crystal & space group & system & method & remark & result & experimental value \\
\hline
Sc$_{5}$FeSe$_{6}$ & P-31m, trigonal & - & r2SCAN & not the ground state & magnetic moment per atom 0.19 μ_B/atom & - \\
ordered In$_{0.8}$Ga$_{0.2}$Sb & Imm2, orthorhombic & - & sX-LDA & doubtful: the gap is so narrow that the bands may be crossed or inverted & calculated direct band gap 0.016 eV & In0.8Ga0.2Sb (alloy, F-43m): band gap 0.23 eV (polycrystal, 300 K, electrical and optical) \\
Hf$_{6}$PtAl$_{2}$ & P-62m, hexagonal & (11-20) plane strained biaxially by -3%, remaining dimensions unchanged & r2SCAN & - & electronic density of states near the Fermi level (within about 0.2 eV) 0.709 states/eV per atom; strain energy 35.98 meV atom⁻¹; average in-plane stress (σ$_{xx}$ + σ$_{yy}$)/2 (tensile > 0) -10.23 GPa & - \\
ordered GaSb$_{0.75}$P$_{0.25}$ & P-43m, cubic & under uniaxial strain of -3% in the [111] direction & LAK & - & volume 27.4 A^3/atom & - \\
B2 MnRh & - & biaxial ε$_{∥}$ = +2.4%, (110) plane & PBEsol & - & magnetic moment per atom 2.04 μ_B/atom & - \\
PdS2Cl6 & P-1 & at 1 GPa & rVV10 & - & lowest Γ-point phonon frequency excluding acoustic modes (imaginary reported as negative) 59.34 1/cm & - \\
W$_{3}$Fe$_{5}$ & P4/mmm, tetragonal & P = 4.5 GPa & PBEsol+SOC & - & magnetic moment per atom 1.16 μ_B/atom & - \\
MgAu$_{2}$SiSe$_{4}$ & Pmn2$_{1}$, orthorhombic & - & r2SCAN & - & low-frequency dielectric constant 10.7 & - \\
zinc sulfide (ZnS) & P3m1, trigonal & (10-10) plane strained biaxially by +2%, remaining dimensions unchanged & DD-r2SCANH & - & calculated direct band gap 3.654 eV & unstrained ZnS (β, F-43m): band gap 3.6 eV (0 K) \\
V$_{2}$TaNbN$_{4}$ & P3m1, trigonal & - & SevenNet-l3i5 (machine-learned potential) & - & C$_{44}$ 47.67 GPa; Poisson's ratio (Voigt–Reuss–Hill average) 0.411; longitudinal acoustic velocity (polycrystalline average) 5.848 km s⁻¹; shear sound speed (polycrystalline) 2.274 km s⁻¹; Θ$_{D}$ (elastic) 336.4 K & - \\
IrRuCuAl & F-43m, cubic & - & PBEsol & - & Θ$_{D}$ (elastic) 421.8 K & - \\
Rb$_{2}$KInIBr$_{3}$ & Pm, monoclinic & - & r2SCAN & - & highest zone-center phonon frequency of the computed cell 125.5 1/cm; excess enthalpy over a mechanical mixture of P2/m Rb$_{2}$KInBr$_{4}$ and P2/m Rb$_{2}$KInI$_{4}$ 7.593 meV atom⁻¹ & - \\
Sr$_{2}$Sn$_{2}$AsP & Pm, monoclinic & - & PBEsol+D3(BJ) & doubtful: it includes the strain energy of another functional's geometry & excess enthalpy over a mechanical mixture of Cmcm SrSnAs and Cmcm SrSnP 8.206 meV atom⁻¹ & - \\
Ti2MoGe2 & C2/m & - & r2SCAN+SOC & - & calculated electronic band gap 0.00 eV & - \\
RuPb$_{2}$ & I4/mcm, tetragonal & - & r2SCAN+SOC & - & enthalpy of formation 0.25 eV/atom & - \\
Sc$_{2}$N & P6$_{3}$mc, hexagonal & - & LDA & - & enthalpy of formation -1.56 eV/atom & - \\
Ta2Nb3CN4 & P3m1 & - & HSE06 & - & calculated electronic band gap 0.00 eV & - \\
HfPtS$_{2}$Se$_{2}$ & Cm, monoclinic & - & rev-vdW-DF2 & - & enthalpy of formation -0.92 eV/atom & - \\
B2 PdAl & Pm-3m & +1.2% biaxial strain in the (001) plane & PET-MAD-S 1.6 (machine-learned potential) & - & strain energy 1.431 meV atom⁻¹; average in-plane stress (σ$_{xx}$ + σ$_{yy}$)/2 (tensile > 0) 1.346 GPa & - \\
GeSi3 & P-6m2 & -2% biaxial strain in the (0001) plane & SOGGA11-X & - & calculated direct band gap 3.506 eV & - \\
ZrTaMoSi$_{6}$ & P2, monoclinic & - & PET-OMAD-S (machine-learned potential) & - & volume 14.5 A^3/atom & - \\
PbCdSe$_{2}$ & R3m, rhombohedral & - & r2SCAN & - & volume 33.5 A^3/atom & - \\
IrGa & P6$_{3}$/mmc, hexagonal & - & rMS-RPBEl & - & volume 15.7 A^3/atom & IrGa (Pm-3m): volume 13.55 Å³/atom (diffraction) \\
YAgSn & F-43m & - & HSE06 & - & Poisson's ratio (Voigt–Reuss–Hill average) 0.281; longitudinal acoustic velocity (polycrystalline average) 4.258 km s⁻¹; shear sound speed (polycrystalline) 2.348 km s⁻¹; Θ$_{D}$ (elastic) 265.7 K & - \\